Computed values

1. tetragonal CN2Ti2Zr [I4/mmm]: DFT-PBEsol elastic modulus C33 628.0 GPa, elastic modulus C44 170.3 GPa, ν_VRH 0.215, longitudinal sound speed in the polycrystalline material 9.294 km s⁻¹, polycrystalline transverse sound velocity 5.601 km s⁻¹, Debye temperature ΘD from the average sound velocity 841.1 K
2. wurtzite magnesium oxide [P63mc]: HSE06@PBE computed largest spacing between adjacent energy levels near the Fermi level 5.062 eV, computed energy gap between occupied and unoccupied states 5.062 eV [lab value: MgO (phase not stated): band gap = 7.8 eV (bulk value, approximate)]
3. Ca3BN3 [P4/mmm]: DFT-PBEsol lattice constant a 3.521 Å, unit cell dimension c 8.063 Å [lab value: a = 3.549, c = 8.214 Å (diffraction)]
4. tetragonal CHfN2Ti2 [I4mm], neutral Vac_Hf, 30-atom supercell: DFT-PBEsol DOS within ~0.4 eV of EF 0.270 states/eV per atom
5. triclinic As2GaIn5P4 [P1]: PBE+D3 electron effective mass m* 0.04 m₀
6. antifluorite lithium sulfide [Fm-3m], (111) slab, slab thickness = 16.5 Å: DFT-PBEsol ionization energy 4.66 eV
7. trigonal AlAsCa [P3m1], (11-20) slab, slab thickness = 7.9 Å: DFT-PBEsol computed Eg 0.33 eV
8. alpha-tungsten trioxide [P4/nmm], neutral H_i, supercell size: 32 atoms, chemical potential limit: W-rich: DFT-PBE defect formation energy 2.46 eV
9. tetragonal cesium bifluoride [I4/mcm]: DFT (LDA) cell volume per atom 16.5 A^3/atom
10. hexagonal ordered HfRuAs0.5P0.5 [P-6], Si_As (next to 6 Hf and 3 Ru), site fraction 1/6: PET-OMat-S (machine-learned potential) energy of substitution -0.35 eV
11. monoclinic Al2Ga3InSb6 [Cm], (010) slab, slab thickness = 19.7 Å: LAK ionization energy 4.76 eV
12. trigonal Al6CoPt3 [P3m1], neutral Co_Al (site 4 of 6), 30-atom supercell: DFT-PBEsol average displacement of first-nearest-neighbor atoms away from the defect site -0.028 Å, greatest distance moved by any host atom 0.074 Å
13. InGa3Al2N6 [P3m1], neutral Ga vacancy (site 3 of 3), 36-atom cell: PW91 (remark: doubtful: the moment doesn't fit the electron count, so bands are partly filled on this k-mesh) total spin magnetic moment of the cell 2.84 Bohr magnetons, largest single-site spin moment (m_max) 0.608 Bohr magnetons
14. monoclinic CGeSi2 [Cm], Bi_Ge (site 3 of 4), site fraction 1/8: DFT (r2SCAN) DOS within ~0.4 eV of EF 0.131 states/eV per atom
15. orthorhombic NbSi8Ti2V [C222]: DFT-PBE (remark: doubtful: it includes the strain energy of another functional's geometry) formation energy per atom -0.52 eV atom⁻¹
16. wurtzite gallium arsenide [P63mc], (10-10) slab, slab thickness = 13.9 Å: PBE+D3(BJ) computed Eg 0.83 eV [lab value: bulk GaAs (sphalerite, F-43m): band gap = 1.42 eV (298 K)]